| compound | symmetry | case | theory | result | experimental value |
|---|---|---|---|---|---|
| chalcopyrite zinc tin phosphide | - | - | an optimally tuned hybrid with spin-orbit coupling | theoretical energy band gap 1.67 eV | band gap = 1.6 eV (chalcopyrite, direct, approximate value) |
| perovskite PbRuO3 | Pnma | (001) surface | r2SCAN | r2SCAN-calculated adsorption energy E_ads for CO -0.93 eV | - |
| BiTeSe | C2/m | - | HSE06 | theoretical Eg (direct) 0.93 eV | - |
| Ba2InO3F | P4/nmm | - | HSE06 | theoretical Eg (direct) 4.44 eV; theoretical band gap including spin-orbit coupling 3.62 eV | band gap = 4.28 eV (powder, diffuse reflectance) |